Calculated properties

Within hybrid DFT (HSE06), TaAuSr₂O₆ (I4/m) is found to have a calculated band gap of 2.08 eV.
Within r²SCAN+rVV10, PbO (Pmn2₁) is found to have a calculated band gap of 2.08 eV. In the lab, PbO (phase not stated) shows a band gap of 2.0 eV (indirect).
ZrHfMg (P4/nmm) was studied in DFT (r2SCAN), where its calculated band gap equals 0.00 eV.
Within r²SCAN+rVV10, Ti₂KSb₂H (P4/mmm) is found to have a calculated band gap of 0.00 eV.
Within r²SCAN+rVV10, ZrThSb (I4/mmm) is found to have a calculated band gap of 0.00 eV.
BiAgF₄ (I4₁/amd) was studied in hybrid DFT (HSE06), where its calculated band gap equals 4.75 eV.
PbCaSr (Pnma) was studied in hybrid DFT (HSE06), where its calculated band gap equals 0.62 eV.
Within hybrid DFT (HSE06), GaAlBr4 (I41/a) is found to have a calculated band gap of 4.37 eV.
Within hybrid DFT (HSE06), InNiTiLi (F4̄3m) is found to have a calculated band gap of 0.80 eV.
Within hybrid DFT (HSE06), CaBiO2Br (P21/m) is found to have a calculated band gap of 4.57 eV.
BiPaO4 (P4/nmm) was studied in DFT (r2SCAN), where its calculated band gap equals 2.34 eV.
Within optB88-vdW, gamma′-GaSe (R-3m) is found to have a calculated band gap of 0.45 eV. Experiment gives GaSe (P-6m2) a band gap of 2.0 eV (300 K).
Within GW (G₀W₀@r²SCAN), AlCdBO₄ (I4̄) (start: r²SCAN) is found to have a calculated band gap of 5.92 eV.
HgNa₂I₄ (I4̄2m) was studied in DD-r²SCANH with spin-orbit coupling, where its calculated band gap equals 3.69 eV.
Within r²SCAN+rVV10, Mo₃NaS₃ (C2/m) is found to have a calculated band gap of 0.00 eV.
BeLi₂PCl (P4/nmm) was studied in hybrid DFT (HSE06), where its calculated band gap equals 2.13 eV.
Within hybrid DFT (HSE06), Cu₂CaSiSe₄ (I222) is found to have a calculated band gap of 0.99 eV.
Within r²SCAN+rVV10, SrIn2C4 (P6/mmm) is found to have a calculated band gap of 0.00 eV.
Within hybrid DFT (HSE06), ZrSnF6 (P2/c) is found to have a calculated band gap of 5.03 eV.
Within DFT (r2SCAN), RhThGe₃ (I4mm) is found to have a calculated band gap of 0.00 eV.
Within hybrid DFT (HSE06), Cd₃Li₂SiAs₄ (I4̄2m) is found to have a calculated band gap of 0.66 eV.
HfZrSe2S4 (Pm) was studied in HSE06 with spin-orbit coupling, where its calculated band gap equals 1.12 eV.
Within PBE0, NaTiO₅P (Cc) is found to have a calculated band gap of 5.81 eV.
VNa₃S₄ (I4̄3m) was studied in hybrid DFT (HSE06), where its calculated band gap equals 1.95 eV. In experiments on VNa3S4 (P-421c), the optical gap is 2.1 eV (roughly, at an unstated temperature, by diffuse reflectance, on a powder).
Within DFT (r2SCAN), Cs2Te3 (Cmc21) is found to have a calculated band gap of 0.80 eV.
W₂PbRaO₈ (I4̄) was studied in DFT (r2SCAN), where its calculated band gap equals 4.24 eV.
MoTe₂ (P6₃/mmc) was studied in DD-r²SCANH with spin-orbit coupling, where its calculated band gap equals 0.83 eV. Experimentally, MoTe2 (P63/mmc) has a band gap of 0.88 eV (2H, 300 K, infrared measurement at ambient conditions).
Within vdW-DF-cx, HfInAgBr₆ (R3) is found to have a calculated band gap of 2.06 eV.
PbI₄ (I4̄2m) was studied in hybrid DFT (HSE06), where its calculated band gap equals 0.76 eV.
PbLi₂F₄ (I422) was studied in hybrid DFT (HSE06), where its calculated band gap equals 5.55 eV.
Within GW (G₀W₀@r²SCAN), Na2CoAlO4 (P2/m) (start: r²SCAN) is found to have a calculated band gap of 3.35 eV.
Ga₃Zr₅ (I4/mcm) was studied in DFT-PBE, where its calculated band gap equals 0.00 eV. As measured, Ga3Zr5 (D8_8 (Mn5Si3 type), P63/mcm) has a band gap of 0 eV (a metal, no gap).